Calculated properties

Formula & Space group & System & Theory & Remark & Result & expt. \\
\hline
Cu3Au-type Cu₃Pt & - & (111) face, 6.4 Å film & DFT-PBE & doubtful: it includes the strain energy of another functional's geometry & surface formation energy 1.32 J m-2 & - \\
InGa2As3 & I-4m2 & - & PET-OMAD-S (machine-learned potential) & - & volume 24.5 Å^3/atom & - \\
H₄K₄NiPt & P4/mmm & (110) face, 8.5 Å film & DFT-PBEsol & - & surface formation energy 0.24 J m-2 & - \\
Ag₃CdLi₂ & P3̄m1 & - & PBE+D3(BJ) & - & theoretical Eg 0.00 eV & - \\
Cd₃HgSe₅Zn & Cm & - & DFT-r2SCAN & - & volume 27.6 Å^3/atom & - \\
W2MoVS8 & Pmm2 & Fe substituting for W (site 1 of 2), 1 in 4 & DFT (LDA) & - & density of states within about 0.4 eV of the Fermi energy 0.386 states/eV per atom; degree of spin polarisation around EF 21.84 %; net spin magnetisation per cell 1.323 μ_B; maximum local spin moment 1.118 μ_B & - \\
LiH2N & Fddd & - & revPBE+D3(BJ) & - & ΔHf -0.55 eV atom⁻¹ & LiH2N (I-4): formation enthalpy = -179.5 kJ/mol, or -0.4651 eV/atom (powder, 298.15 K, National Bureau of Standards selected thermochemical value) \\
chalcopyrite As₂MgSi & - & - & DFT-r2SCAN & - & volume 23.4 Å^3/atom & - \\